Computed values

SrCaAg (C2/m), (001) surface, 14.5 Å film / hybrid DFT (HSE06) (remark: doubtful: it includes the strain energy of another functional's geometry) / γ_surf 0.5 J/m^2
CN4VW4 (P3m1), neutral antisite N on the C sublattice, 40-atom supercell / hybrid DFT (HSE06) (remark: doubtful: the cells may differ in a second way, such as a distortion that only some of them made, so their differences needn't come from the stated change) / mean density of states in a window of roughly ±0.4 eV centred on EF 0.309 states/eV per atom
Br3InSn (11-20) (R3c), 15.9 Å thick film / hybrid DFT (HSE06) (remark: doubtful: it includes the strain energy of another functional's geometry) / γ_surf 0.1 J/m^2
Ge4MoRu3 (R3) / LAK (remark: doubtful: it includes the strain energy of another functional's geometry) / formation energy -0.2 eV/atom
CdPb2S3 (Immm) / PET-MAD-S 1.6 (machine-learned potential) / atomic volume 25 A^3/atom
RbGeF2Cl (P21/m) / DFT (r2SCAN) (remark: doubtful) / hole effective mass (harmonic mean over directions) 1.243 m_0
AlGeSc (100) (C2/m), 12.3 Å thick film / HSE12+SOC / vacuum work function 3.5 eV
CCrGaTa (11-20) (P-3m1), 4.5 Å thick film / r2SCAN+rVV10 / vacuum work function 4.1 eV
BiMo2N6Y (C2/c) / DFT (LDA) (remark: doubtful: it includes the strain energy of another functional's geometry) / formation energy -0.9 eV/atom
Ni4Pt3 (R-3m) / PET-OMat-S (machine-learned potential) / stiffness matrix element C44 38.93 GPa / Hill-averaged Poisson ratio 0.360 / polycrystalline longitudinal sound velocity 4.548 km s⁻¹ / polycrystalline shear wave velocity 2.125 km s⁻¹ / ΘD (elastic) 301.3 K
Ca2FeMoO6 (P21/c), (010) surface, 8.3 Å film / DFT-PBEsol / γ_surf 1.1 J/m^2
Mg2Zn2Se3Te (Cm), (010) surface, 4.2 Å film / DFT-PBEsol / calculated band-gap energy 2.7 eV
In3Al2Ga2P2As5 (Cm) / DFT-PBEsol / formation energy -0.3 eV/atom
fergusonite LaNbO4 (C2/c), Ru substituting for Nb, 25% Ru / r2SCAN+rVV10 / calculated largest energy gap near the Fermi level 1.118 eV / calculated HOMO-LUMO energy gap ΔEHL 0.425 eV [observed: undoped LaNbO4 (monoclinic fergusonite, C2/c): band gap = 4.35 eV (powder, UV-vis diffuse reflectance)]
F8Mg2NiZn (P-1) / DFT (r2SCAN) / largest single-site spin moment (m_max) 1.768 μB
SrGa4O7 (Pmn21), neutral O vacancy (site 4 of 4), 48-atom cell, from the pure elements / DFT (r2SCAN) / formation energy 4.6 eV